Simulation summary

According to SG4, rhombohedral ordered Cs$_{0.5}$Rb$_{0.5}$Br in R$\bar{3}$m (at 3 GPa) has a static dielectric constant ε$_0$ of 5.
According to r2SCAN+D3(BJ), orthorhombic ZnCd$_2$S$_3$ in Cmc2$_1$ has a static dielectric constant ε$_0$ of 9.
According to r2SCAN, triclinic Ca$_3$MgAs$_2$N$_6$ in P1 has a static dielectric constant ε$_0$ of 11.
In experiments on AlN (F-43m), the static permittivity is 8.07 (film, from the ellipsometric dielectric function). At the r2SCAN level, cubic AlN in F$\bar{4}$3m shows a static dielectric constant ε$_0$ of 8.
At the r2SCAN level, rhombohedral Li$_2$CaMgBr$_6$ in R3 shows a static dielectric constant ε$_0$ of 9.
According to r2SCAN, tetragonal MgBeGe$_2$P$_4$ in I$\bar{4}$ (-3.6% biaxial strain in the (001) plane, other dimensions held) has a static dielectric constant ε$_0$ of 11.
According to PBEsol, monoclinic LaY$_2$Tl$_3$S$_3$TeSe$_2$ in Cm has a static dielectric constant ε$_0$ of 23.
According to PBEsol, Ba3S2Te in P-3m1 has a static dielectric constant ε$_0$ of 14.
According to PBEsol, tetragonal MgB$_2$Se$_4$ in I4/m has a static dielectric constant ε$_0$ of 12.
At the r2SCAN+D3(BJ) level, trigonal Al$_6$P$_2$AsSb$_3$ in P3m1 (remark: doubtful) shows a static dielectric constant ε$_0$ of 11.
According to r2SCAN, Ca6GeO8 in Fm-3m has a static dielectric constant ε$_0$ of 12.
According to LDA, cubic CaHe$_2$TiF$_6$ in Fm$\bar{3}$m has a static dielectric constant ε$_0$ of 6.